Simulation summary

DFT-HSE06 run on Cs2RbKCd4P4 in C2/m, +1% biaxial strain in the (010) plane finished: calculated minimum direct band gap = 0.937 eV
PET-OMAD-S (machine-learned potential) run on Cu1 Sr1 in P6₃/mmc, No. 194 finished: formation energy from the elements = -0.06 eV atom⁻¹
BEEF-vdW run on BaCa2Sn4 in Immm finished: DOS within ~0.2 eV of EF = 0.491 states/eV per atom
rVV10 run on Ge1 S1 Se5 Sn2 in P3m1, No. 156 finished: minimum optical phonon frequency ω_min at the Γ point (imaginary modes negative) = 19.08 cm-1
DFT-r2SCAN run on Cu1 Ni1 Pd2 Sn4 in C2/m, No. 12 finished: lattice constant a = 12.77 Å, length of lattice vector b = 4.029 Å, lattice constant c = 7.036 Å, mass per unit volume = 8.885 g/cm^3, mean nearest-neighbour (NN) spacing = 2.606 Å, conventional-cell β = 123.2 deg
PET-MAD-S 1.6+D3(BJ) (machine-learned potential) run on F2 Fr3 H1 in P3̄m1, No. 164 (remark: without LO-TO splitting) finished: highest optical phonon frequency at Γ = 528 cm-1
SevenNet-0 (machine-learned potential) run on Cu1 F6 Ge1 in P3, No. 143 finished: volume per atom = 12.8 Å³/atom
DFT-PBEsol run on Cd4 Hg1 S6 Zn1 in P3m1, No. 156 (remark: without LO-TO splitting) finished: highest optical phonon frequency at Γ = 322 cm-1
MACE-MPA-0 (machine-learned potential) run on Mo7 Ni1 in P2/m, No. 10 finished: incompressibility = 277 GPa
OFR2 run on Cr1 N4 Nb1 Zr2 in I4̄m2, No. 119, spins ferromagnetic (remark: doubtful: it includes the strain energy of another functional's geometry) finished: formation energy from the elements = -1.44 eV atom⁻¹
HSE06+D3(BJ) run on arsenic in Imma, No. 74 finished: volume per atom = 19.8 Å³/atom [measured: As (R-3m): volume 21.53 Å³/atom (diffraction)]
DFT (LDA) run on Al1 As1 In5 N5 in P6̄m2, No. 187 finished: DOS within ~0.4 eV of EF = 0.154 states/eV per atom